Computed values

| Formula | Symmetry | Case | Method | Remark | Result | experimental value |
|---|---|---|---|---|---|---|
| MnSe | P63/mmc | +0.5% uniaxial strain along [0001] | DFT (LDA) | - | largest local spin magnetic moment μ_spin 3.675 μB | - |
| SnKCsCl6 | P4/nmm | - | DFT-PBEsol | - | conduction-band effective mass 0.49 mₑ | - |
| BiNd2O2 | I4/mmm | ε_biax = -1% in the (001) plane | DFT-PBEsol | - | DOS within ~0.2 eV of EF 2.252 states/eV per atom; degree of spin polarisation around EF 93.70 %; largest local spin magnetic moment μ_spin 2.895 μB; ΔE vs. the undeformed cell 2.201 meV per atom; average in-plane stress (tensile positive) -1.457 GPa | - |
| SrGeTi2O6 | P4mm | - | MACE-MPA-0 (machine-learned potential) | doubtful: it relaxed to a cell whose proportions differ from the given one's by over 8%; without LO-TO splitting | highest optical phonon frequency at Γ 802 cm^-1 | - |
| SnZn5 | R32 | - | PET-OMAD-S (machine-learned potential) | - | cell volume per atom 17 A^3/atom | - |
| Ge2ZrO6 | Immm | constrained to the Hf2ZrO6 lattice | DFT-PBE | - | average nearest-neighbor distance 2.142 Å; avg. NN distance at the Ge site (8 neighbors) 2.183 Å | - |
| Na2H2AsI | Pm | - | DFT-PBE | doubtful | conduction-band effective mass 0.06 mₑ | - |
| Sn3STe2 | P-3m1 | - | SevenNet-l3i5 (machine-learned potential) | - | cell volume per atom 30 A^3/atom | - |
| Ni5Ge3 | C2/c | -3% biaxial strain in the (100) plane | LAK | - | DOS within ~0.4 eV of EF 0.511 states/eV per atom; ΔE vs. the undeformed cell 16.51 meV per atom; average in-plane stress (tensile positive) -7.859 GPa | - |
| fluorite CdF2 | Fm-3m | ε_biax = -2.4% in the (001) plane | DFT-PBEsol | - | cell volume per atom 13 A^3/atom | unstrained CdF2 (Fm-3m): volume 13.03 Å³/atom (diffraction) |
| LiScF4 | R-3m | at 5 GPa | DFT-PBE | - | unit-cell parameter a 3.666 Å; lattice constant c 16.55 Å; ρ 3.309 g cm⁻³; average nearest-neighbor distance 2.085 Å; min. Sc–1NN distance 1.975 Å; maximum first-shell Sc–neighbour separation r_max 2.183 Å | - |
| SnHgN2 | R3m | +1.2% [11-20] uniaxial strain | PET-MAD-S 1.6 (machine-learned potential) | - | ΔE vs. the undeformed cell 0.628 meV per atom; σ_uniaxial (tensile > 0) 0.964 GPa | - |